| Crystal | Space group | Method | Calculated band gap [eV] | experiment |
|---|---|---|---|---|
| LiMg₃InTe₅ | No. 1 | HSE | 2.71 | - |
| CsScSe₂ | No. 194 | HSE | 2.23 | - |
| Al2Si2B2O5N2(PO4)(OH) | P1 | r²SCAN | 3.98 | - |
| 2H β-gallium(II) selenide | - | r2SCAN+rVV10 | 1.36 | band gap = 2.0 eV |